Relaxed structures from a DFT study of Re on Zr's site in ZrO2 (P21/c)

They can include metastable forms and reference structures, such as a clean host or a free molecule. Learned potentials proposed many of the starting structures, and made any amorphous part.

A periodic cell (O96ReZr47, charge -3), relaxed in r2SCAN with forces of up to 0.10 eV/Å left:
144
Lattice="-4.2916 10.4506 -5.2504 -4.2916 -10.4506 -5.2504 -6.8758 0 10.5295" pbc="T T T"
Re -7.597 0.352 -8.359
O -8.677 -1.382 -7.767
O -6.332 1.587 -7.296
O -6.91 -4.345 -7.074
Zr -10.242 -0.204 -6.785
Zr -8.051 2.305 -6.48
Zr -8.105 -2.86 -6.338
O -6.388 -1.748 -6.036
O -6.465 3.696 -5.917
O -4.701 -9.044 -5.547
O -4.538 -3.955 -5.369
O -4.478 1.28 -5.358
O -4.529 6.487 -5.36
O -9.697 1.269 -5.31
O -9.181 -1.293 -5.119
O -7.256 1.601 -4.581
O -7.34 -3.525 -4.43
O -7.32 6.921 -4.448
Zr -5.571 -7.655 -4.184
Zr -5.626 2.836 -4.177
Zr -5.57 8.106 -4.171
Zr -10.774 -2.405 -4.147
Zr -5.617 -2.389 -4.148
Zr -8.52 -5.034 -3.704
Zr -3.392 -4.997 -3.735
Zr -8.532 0.225 -3.746
Zr -3.393 0.215 -3.741
Zr -8.528 5.433 -3.726
Zr -3.386 5.45 -3.727
O -6.815 -6.134 -3.417
O -11.945 -0.886 -3.435
O -6.828 -0.909 -3.413
O -6.867 4.257 -3.349
O -5.201 -9.071 -2.721
O -10.111 -3.898 -2.722
O -4.966 -3.885 -2.738
O -10.108 1.337 -2.72
O -4.978 1.337 -2.747
O -4.969 6.566 -2.735
O -4.451 -6.552 -2.539
O -9.627 -1.355 -2.497
O -4.492 -1.344 -2.5
O -9.65 3.872 -2.473
O -4.49 3.881 -2.508
O -2.604 -4.274 -1.86
O -7.775 -4.363 -1.791
O -12.924 0.852 -1.819
O -7.767 0.916 -1.845
O -2.659 0.877 -1.833
O -7.773 6.096 -1.804
Zr -6.03 -5.479 -1.525
Zr -11.205 -0.23 -1.505
Zr -6.058 -0.217 -1.52
Zr -6.058 4.984 -1.508
Zr -8.972 -2.845 -1.083
Zr -3.81 -2.831 -1.09
Zr -9 2.39 -1.063
Zr -3.821 2.382 -1.102
Zr -8.942 7.605 -1.08
O -7.249 -6.961 -0.796
O -12.371 -1.768 -0.818
O -7.248 -1.733 -0.793
O -2.142 -1.686 -0.786
O -7.271 3.503 -0.758
O -2.147 3.551 -0.809
O -7.217 8.693 -0.798
O -10.544 -3.963 -0.089
O -5.389 -3.956 -0.114
O -10.551 1.244 -0.098
O -5.405 1.265 -0.115
O -10.541 6.472 -0.094
O -5.388 6.472 -0.097
O -10.058 -6.499 0.136
O -4.935 -6.488 0.128
O -10.048 -1.287 0.13
O -4.916 -1.269 0.135
O -4.929 3.944 0.132
O -10.104 3.916 0.175
O -8.207 -8.712 0.83
O -8.209 -3.504 0.836
O -13.482 1.677 0.813
O -8.193 1.696 0.813
O -3.082 1.732 0.802
O -8.214 6.932 0.842
O -13.383 -3.466 0.854
Zr -6.465 -7.624 1.108
Zr -6.468 -2.415 1.12
Zr -11.664 -2.349 1.141
Zr -6.489 2.82 1.123
Zr -11.774 2.737 1.193
Zr -9.384 0.189 1.543
Zr -4.215 0.211 1.543
Zr -9.407 -5.015 1.557
Zr -9.436 5.413 1.562
O -7.646 -0.905 1.837
O -2.499 -0.9 1.841
O -12.784 -0.804 1.784
O -7.694 4.325 1.848
O -7.685 -6.119 1.853
O -12.847 4.35 1.862
O -10.98 -3.874 2.536
O -5.814 -3.906 2.524
O -10.829 1.332 2.506
O -5.807 1.324 2.51
O -10.976 6.584 2.535
O -10.481 9.113 2.742
O -10.508 -6.586 2.758
O -5.322 -1.373 2.755
O -10.488 -1.331 2.771
O -10.535 3.871 2.802
O -5.352 3.867 2.76
O -8.661 -4.361 3.476
O -3.504 0.835 3.472
O -8.579 0.874 3.461
O -8.669 6.082 3.481
Zr -12.202 -0.163 3.681
Zr -6.891 -0.238 3.743
Zr -12.061 -5.457 3.753
Zr -6.948 -5.486 3.781
Zr -12.086 5.007 3.778
Zr -6.93 5.01 3.754
Zr -9.863 -8.131 4.19
Zr -9.857 -2.807 4.169
Zr -9.815 2.365 4.167
Zr -4.657 2.37 4.153
Zr -9.853 7.661 4.188
O -8.129 -7 4.5
O -8.095 -1.746 4.452
O -8.092 3.48 4.465
O -6.228 1.258 5.135
O -10.967 9.179 5.336
O -10.917 -6.471 5.371
O -10.929 -1.282 5.409
O -5.764 -1.287 5.38
O -10.908 3.946 5.412
O -9.074 -3.489 6.069
O -9.036 1.708 6.083
Zr -7.353 -2.395 6.377
Zr -7.331 2.824 6.373
Zr -5.091 0.209 6.774
O -8.539 -0.894 7.094
O -8.533 4.342 7.081
O -6.656 1.315 7.73
Zr -7.764 -0.204 9.026

A periodic cell (O48ReZr23, charge -3), relaxed in r2SCAN with forces of up to 0.22 eV/Å left:
72
Lattice="6.0144 -5.2253 -5.2696 6.0144 5.2253 -5.2696 3.4302 0 10.5104" pbc="T T T"
O 8.519 0.824 -7.067
Zr 10.359 -0.22 -6.849
Zr 7.365 2.413 -6.375
Zr 7.35 -2.887 -6.325
O 9.089 -1.763 -6.083
O 10.93 1.251 -5.371
O 11.438 -1.258 -5.163
O 6.267 -1.236 -5.161
O 6.263 4.013 -5.161
O 8.106 1.716 -4.481
O 8.061 -3.477 -4.389
Zr 9.774 -2.407 -4.19
Zr 9.879 2.801 -4.203
Zr 6.918 0.233 -3.757
Zr 12.078 0.224 -3.736
O 8.653 -0.85 -3.449
O 5.325 1.317 -2.772
O 5.243 -3.857 -2.721
O 10.477 1.333 -2.741
O 5.831 -1.321 -2.557
O 10.967 -1.359 -2.524
O 5.877 3.753 -2.54
O 2.506 0.841 -1.829
O 12.783 0.848 -1.8
O 7.665 0.862 -1.828
Zr 4.228 -0.213 -1.571
O 7.644 -4.163 -1.536
Zr 9.411 -0.221 -1.529
Zr 14.579 -0.187 -1.515
Zr 6.413 -2.742 -1.095
Zr 6.482 2.364 -1.097
O 3.147 -1.833 -0.93
O 8.197 -1.665 -0.777
O 8.223 3.436 -0.82
O 4.911 1.264 -0.134
O 10.054 1.257 -0.119
O 10.567 -1.267 0.109
O 5.409 -1.224 0.084
O 7.246 1.733 0.826
O 12.386 1.738 0.808
O 7.177 -3.39 0.921
Zr 8.978 -2.414 1.088
Zr 8.984 2.855 1.082
Zr 6.05 0.215 1.531
Zr 11.228 0.222 1.531
O 2.652 -0.988 1.578
O 12.959 -0.886 1.793
O 7.816 -0.842 1.808
O 7.796 4.372 1.801
Re 1.04 0.154 1.966
O 9.652 -3.916 2.455
O 4.474 1.339 2.477
O 9.648 1.352 2.5
O 5.02 -1.361 2.698
O 10.112 -1.378 2.735
O 10.123 3.883 2.726
O 6.822 0.891 3.43
Zr 3.149 -0.215 3.452
Zr 8.549 -0.229 3.714
Zr 5.602 -2.804 4.151
Zr 5.606 2.367 4.157
O 7.323 -1.697 4.424
O 7.35 3.496 4.423
O 9.06 -3.799 4.966
O 4.056 1.276 5.126
O 9.201 1.285 5.113
O 4.56 -1.321 5.398
O 6.403 1.735 6.051
Zr 8.156 -2.435 6.329
Zr 8.163 2.875 6.307
Zr 5.193 0.203 6.713
O 6.944 -0.864 7.017

A periodic cell (O48ReZr23, charge -2, atomic moments summing to 1 μB), relaxed in r2SCAN with forces of up to 0.13 eV/Å left:
72
Lattice="6.0144 -5.2253 -5.2696 6.0144 5.2253 -5.2696 3.4302 0 10.5104" pbc="T T T"
O 8.455 0.799 -7.047
Zr 10.263 -0.208 -6.802
Zr 7.36 -2.862 -6.362
Zr 7.336 2.428 -6.389
O 9.108 -1.791 -6.111
O 10.919 1.273 -5.368
O 6.201 3.865 -5.318
O 6.308 -1.27 -5.191
O 11.446 -1.247 -5.193
O 8.096 -3.379 -4.379
O 8.068 1.825 -4.44
Zr 9.834 -2.385 -4.192
Zr 6.927 0.237 -3.773
Zr 12.07 0.258 -3.771
O 8.704 -0.773 -3.525
Re 6.87 -4.638 -3.346
O 5.366 1.433 -2.779
O 10.494 1.385 -2.766
O 4.996 -3.802 -2.681
O 5.865 -1.278 -2.573
O 10.981 -1.327 -2.557
O 5.887 4.005 -2.557
O 12.845 0.871 -1.859
O 2.545 0.869 -1.842
O 7.656 0.865 -1.829
O 7.771 -4.421 -1.57
Zr 4.282 -0.215 -1.57
Zr 9.399 -0.205 -1.567
Zr 14.614 -0.226 -1.585
Zr 6.473 -2.877 -1.204
Zr 6.506 2.448 -1.161
O 8.249 -1.759 -0.896
O 3.088 -1.748 -0.878
O 8.3 3.431 -0.903
O 4.941 1.295 -0.162
O 10.071 1.268 -0.151
O 10.556 -1.259 0.08
O 5.396 -1.235 0.055
O 7.228 -3.437 0.824
O 12.39 1.735 0.764
O 7.251 1.779 0.77
Zr 8.974 -2.4 1.047
Zr 8.998 2.848 1.041
Zr 3.774 -2.3 1.078
Zr 6.082 0.239 1.461
Zr 11.225 0.223 1.502
O 7.828 -0.829 1.73
O 7.809 4.364 1.746
O 12.935 -0.886 1.79
O 2.68 -0.715 1.763
O 9.661 -3.89 2.464
O 4.519 1.362 2.486
O 9.628 1.363 2.466
O 10.164 3.884 2.642
O 10.115 -1.373 2.707
O 5.037 -1.341 2.683
O 6.831 0.879 3.399
Zr 3.478 -0.239 3.686
Zr 8.564 -0.228 3.688
Zr 5.655 -2.849 4.122
Zr 5.647 2.409 4.125
O 7.392 -1.75 4.379
O 7.305 3.544 4.397
O 9.214 -3.978 5.093
O 9.201 1.229 5.104
O 4.095 1.27 5.121
O 4.588 -1.261 5.316
O 6.428 1.754 6.024
Zr 8.196 -2.436 6.311
Zr 8.17 2.913 6.292
Zr 5.258 0.232 6.741
O 6.98 -0.855 7.011

A periodic cell (O48ReZr23, charge -2, net moment 1 μB), relaxed in HSE06:
72
Lattice="6.0144 -5.2253 -5.2696 6.0144 5.2253 -5.2696 3.4302 0 10.5104" pbc="T T T"
O 8.535 0.852 -7.073
Zr 10.286 -0.213 -6.791
Zr 7.337 -2.88 -6.369
Zr 7.341 2.448 -6.374
O 9.074 -1.761 -6.08
O 10.874 1.282 -5.355
O 6.201 3.912 -5.288
O 6.263 -1.251 -5.169
O 11.376 -1.283 -5.16
O 8.051 -3.495 -4.428
O 8.076 1.798 -4.43
Zr 9.794 -2.399 -4.178
Zr 9.844 2.846 -4.182
Zr 6.917 0.227 -3.755
Zr 12.097 0.248 -3.789
O 8.659 -0.838 -3.485
Re 7.143 -4.835 -3.194
O 10.476 1.349 -2.757
O 5.373 1.402 -2.775
O 5.33 -3.865 -2.722
O 5.834 -1.323 -2.565
O 10.962 -1.339 -2.542
O 5.912 3.938 -2.515
O 12.792 0.856 -1.853
O 7.643 0.804 -1.803
O 2.536 0.865 -1.849
Zr 4.26 -0.223 -1.571
Zr 9.421 -0.213 -1.558
Zr 14.571 -0.196 -1.567
O 7.311 -4.691 -1.147
Zr 6.497 -2.833 -1.099
Zr 6.513 2.402 -1.121
O 3.098 -1.76 -0.862
O 8.283 -1.835 -0.891
O 8.331 3.343 -0.93
O 4.926 1.26 -0.144
O 10.091 1.258 -0.137
O 5.404 -1.256 0.069
O 10.549 -1.25 0.102
O 12.411 1.74 0.782
O 7.233 1.784 0.793
O 7.164 -3.314 0.953
Zr 9.004 2.844 1.046
Zr 8.981 -2.394 1.082
Zr 6.06 0.225 1.503
Zr 11.242 0.231 1.516
O 2.705 -0.8 1.718
O 7.843 -0.79 1.743
O 7.81 4.386 1.737
O 12.96 -0.882 1.82
O 9.677 -3.89 2.434
O 4.504 1.354 2.485
O 9.67 1.366 2.477
O 10.105 -1.361 2.727
O 4.997 -1.343 2.707
O 10.127 3.895 2.684
O 6.834 0.9 3.396
Zr 3.233 -0.149 3.614
Zr 8.551 -0.21 3.695
Zr 5.618 -2.807 4.123
Zr 5.631 2.394 4.142
O 7.346 -1.704 4.399
O 7.307 3.538 4.42
O 9.101 -3.844 4.966
O 4.061 1.283 5.101
O 9.217 1.258 5.102
O 4.565 -1.285 5.381
O 6.416 1.743 6.019
Zr 8.164 -2.427 6.305
Zr 8.173 2.91 6.295
Zr 5.232 0.215 6.723
O 6.958 -0.872 7.028

A periodic cell (O48ReZr23, charge -3), relaxed in HSE06:
72
Lattice="6.0144 -5.2253 -5.2696 6.0144 5.2253 -5.2696 3.4302 0 10.5104" pbc="T T T"
O 8.518 0.834 -7.062
Zr 10.319 -0.204 -6.794
Zr 7.354 -2.887 -6.367
Zr 7.343 2.439 -6.374
O 9.08 -1.763 -6.096
O 10.868 1.284 -5.332
O 6.19 3.898 -5.293
O 6.276 -1.259 -5.169
O 11.376 -1.286 -5.156
O 8.073 -3.499 -4.473
O 8.065 1.813 -4.423
Zr 9.775 -2.409 -4.189
Zr 6.92 0.226 -3.759
Zr 12.093 0.259 -3.798
O 8.663 -0.83 -3.489
Re 7.151 -4.785 -3.134
O 5.371 1.389 -2.784
O 5.241 -3.855 -2.674
O 10.475 1.362 -2.748
O 5.84 -1.311 -2.57
O 10.963 -1.328 -2.535
O 5.89 3.906 -2.518
O 2.544 0.856 -1.868
O 12.791 0.855 -1.852
O 7.645 0.804 -1.807
Zr 4.265 -0.231 -1.575
Zr 9.428 -0.209 -1.557
Zr 14.568 -0.199 -1.568
O 7.251 -4.709 -1.084
Zr 6.507 -2.836 -1.105
Zr 6.509 2.401 -1.127
O 3.099 -1.773 -0.88
O 8.29 -1.818 -0.877
O 8.33 3.331 -0.93
O 4.936 1.263 -0.159
O 10.092 1.254 -0.134
O 5.406 -1.245 0.061
O 10.559 -1.25 0.105
O 12.42 1.73 0.783
O 7.236 1.78 0.795
O 7.168 -3.297 0.975
Zr 9.002 2.845 1.043
Zr 8.986 -2.395 1.085
Zr 3.825 -2.343 1.091
Zr 6.051 0.225 1.505
Zr 11.249 0.233 1.521
O 7.846 -0.784 1.746
O 2.748 -0.741 1.651
O 7.81 4.387 1.736
O 12.958 -0.885 1.813
O 9.68 -3.9 2.433
O 4.527 1.371 2.475
O 9.668 1.368 2.475
O 10.104 -1.367 2.726
O 5.01 -1.336 2.708
O 10.124 3.892 2.689
O 6.839 0.899 3.402
Zr 3.169 -0.131 3.576
Zr 8.55 -0.22 3.696
Zr 5.618 -2.8 4.127
Zr 5.623 2.39 4.138
O 7.354 -1.711 4.4
O 7.302 3.534 4.417
O 9.101 -3.851 4.963
O 9.216 1.248 5.1
O 4.055 1.288 5.102
O 4.583 -1.309 5.403
O 6.415 1.735 6.015
Zr 8.195 -2.45 6.322
Zr 8.171 2.908 6.298
Zr 5.235 0.204 6.715
O 6.966 -0.884 7.021

A periodic cell (O48ReZr23, charge -2, net moment 1 μB), relaxed in DD-RSH-CAM with forces of up to 0.10 eV/Å left:
72
Lattice="6.0144 -5.2253 -5.2696 6.0144 5.2253 -5.2696 3.4302 0 10.5104" pbc="T T T"
O 8.555 0.879 -7.104
Zr 10.289 -0.21 -6.795
Zr 7.345 -2.878 -6.367
Zr 7.344 2.441 -6.378
O 9.064 -1.73 -6.06
O 10.894 1.284 -5.365
O 6.18 3.893 -5.292
O 6.245 -1.252 -5.152
O 11.369 -1.276 -5.148
O 8.094 1.766 -4.462
O 8.072 -3.5 -4.449
Zr 9.792 -2.39 -4.182
Zr 9.844 2.839 -4.185
Zr 6.921 0.229 -3.755
Zr 12.1 0.253 -3.781
O 8.645 -0.86 -3.458
Re 7.147 -4.844 -3.215
O 10.492 1.344 -2.767
O 5.389 1.398 -2.791
O 5.343 -3.854 -2.73
O 5.819 -1.314 -2.549
O 10.944 -1.339 -2.525
O 5.891 3.937 -2.497
O 2.55 0.889 -1.872
O 12.806 0.879 -1.873
O 7.663 0.836 -1.833
Zr 4.252 -0.227 -1.568
Zr 9.415 -0.215 -1.556
Zr 14.566 -0.199 -1.565
O 7.341 -4.659 -1.18
Zr 6.494 -2.83 -1.096
Zr 6.514 2.398 -1.124
O 8.262 -1.804 -0.863
O 8.313 3.368 -0.9
O 3.082 -1.738 -0.837
O 4.941 1.261 -0.158
O 10.105 1.262 -0.152
O 5.388 -1.259 0.085
O 10.531 -1.251 0.116
O 12.426 1.717 0.758
O 7.247 1.754 0.768
O 7.177 -3.336 0.931
Zr 8.997 2.846 1.049
Zr 8.977 -2.39 1.086
Zr 6.062 0.228 1.504
Zr 11.249 0.234 1.512
O 2.705 -0.838 1.745
O 12.949 -0.902 1.84
O 7.822 -0.819 1.774
O 7.793 4.362 1.763
O 9.693 -3.891 2.42
O 4.514 1.352 2.472
O 9.684 1.361 2.461
O 10.088 -1.358 2.742
O 4.989 -1.348 2.719
O 10.11 3.895 2.696
O 6.846 0.924 3.373
Zr 3.24 -0.162 3.613
Zr 8.543 -0.215 3.699
Zr 5.625 -2.811 4.126
Zr 5.635 2.392 4.141
O 7.331 -1.682 4.428
O 7.284 3.566 4.447
O 9.11 -3.833 4.945
O 4.075 1.285 5.085
O 9.234 1.256 5.087
O 4.552 -1.289 5.396
O 6.428 1.717 5.993
Zr 8.159 -2.425 6.309
Zr 8.166 2.91 6.295
Zr 5.235 0.217 6.724
O 6.939 -0.898 7.056

A periodic cell (O48ReZr23, charge -3), relaxed in DD-RSH-CAM with forces of up to 0.20 eV/Å left:
72
Lattice="6.0144 -5.2253 -5.2696 6.0144 5.2253 -5.2696 3.4302 0 10.5104" pbc="T T T"
O 8.536 0.861 -7.093
Zr 10.32 -0.199 -6.798
Zr 7.362 -2.886 -6.366
Zr 7.345 2.433 -6.378
O 9.069 -1.731 -6.076
O 10.889 1.286 -5.341
O 6.168 3.877 -5.296
O 6.258 -1.261 -5.151
O 11.369 -1.278 -5.144
O 8.095 -3.504 -4.498
O 8.083 1.784 -4.454
Zr 9.771 -2.4 -4.192
Zr 9.841 2.875 -4.181
Zr 6.924 0.228 -3.76
Zr 12.095 0.264 -3.789
O 8.649 -0.852 -3.463
Re 7.166 -4.789 -3.145
O 5.387 1.385 -2.8
O 10.491 1.357 -2.757
O 5.254 -3.849 -2.679
O 5.826 -1.303 -2.557
O 10.944 -1.328 -2.516
O 5.866 3.905 -2.498
O 2.559 0.881 -1.891
O 12.804 0.878 -1.87
O 7.663 0.836 -1.837
Zr 4.257 -0.236 -1.574
Zr 9.422 -0.211 -1.556
Zr 14.562 -0.203 -1.564
O 7.272 -4.686 -1.107
Zr 6.506 -2.834 -1.102
Zr 6.509 2.397 -1.13
O 3.085 -1.753 -0.859
O 8.313 3.356 -0.903
O 8.27 -1.788 -0.85
O 4.95 1.263 -0.173
O 10.106 1.258 -0.149
O 10.541 -1.251 0.12
O 5.391 -1.246 0.074
O 12.434 1.707 0.76
O 7.25 1.75 0.769
O 7.181 -3.318 0.956
Zr 8.995 2.846 1.046
Zr 8.982 -2.391 1.09
Zr 6.054 0.228 1.505
Zr 11.254 0.235 1.516
O 2.757 -0.771 1.668
O 12.946 -0.904 1.833
O 7.825 -0.812 1.778
O 7.792 4.363 1.762
O 9.696 -3.902 2.418
O 4.541 1.372 2.461
O 9.682 1.362 2.459
O 10.087 -1.363 2.741
O 5.004 -1.342 2.719
O 10.106 3.893 2.702
O 6.851 0.923 3.379
Zr 3.17 -0.139 3.57
Zr 8.542 -0.225 3.701
Zr 5.624 -2.802 4.129
Zr 5.627 2.387 4.137
O 7.339 -1.689 4.429
O 7.278 3.562 4.444
O 9.11 -3.84 4.94
O 9.232 1.244 5.085
O 4.068 1.291 5.087
O 4.571 -1.315 5.421
O 6.427 1.708 5.989
Zr 8.19 -2.451 6.326
Zr 8.162 2.907 6.299
Zr 5.238 0.204 6.717
O 6.948 -0.91 7.049
